{"formula": "monoclinic Ho₂ScNi₂", "sg": "C2/m", "xc": "r2SCAN meta-GGA", "volume [Å³/atom]": 20.6}
{"formula": "hexagonal Al₃BC₃", "sg": "P6₃/mmc", "xc": "r2SCAN meta-GGA", "volume [Å³/atom]": 11.3}
{"formula": "hexagonal HoThAl₄", "sg": "P6/mmm", "xc": "r2SCAN meta-GGA", "volume [Å³/atom]": 21.6}
{"formula": "hexagonal ZrTiO₂", "sg": "P-6", "xc": "r2SCAN meta-GGA", "volume [Å³/atom]": 11.5}
{"formula": "orthorhombic W₂O₅Cl₂", "sg": "Fmm2", "xc": "r2SCAN+D4", "volume [Å³/atom]": 17.8}
{"formula": "Ti4GeN3", "sg": "P63/mmc", "xc": "r2SCAN meta-GGA", "volume [Å³/atom]": 11.1}
{"formula": "trigonal Lu₂PtH₂", "sg": "P-3m1", "xc": "r2SCAN meta-GGA", "volume [Å³/atom]": 15.3}
{"formula": "rhombohedral LiCuNb₂S₄", "sg": "R-3m", "xc": "r2SCAN meta-GGA", "volume [Å³/atom]": 16.9}
{"formula": "RbAc2Ag5Sn", "sg": "P-6m2", "xc": "r2SCAN meta-GGA", "volume [Å³/atom]": 30.1}
{"formula": "tetragonal LaRuCuSn₂", "sg": "P4/nmm", "xc": "r2SCAN meta-GGA", "volume [Å³/atom]": 21.9}
{"formula": "tetragonal ThCo₂Ge₂", "sg": "I4/mmm", "xc": "r2SCAN meta-GGA", "volume [Å³/atom]": 16.7}
{"formula": "hexagonal WSe₂", "sg": "P-62c", "xc": "optB86b-vdW", "volume [Å³/atom]": 21.5, "measured": "WSe2 (P63/mmc): volume = 20.15 Å³/atom (diffraction)"}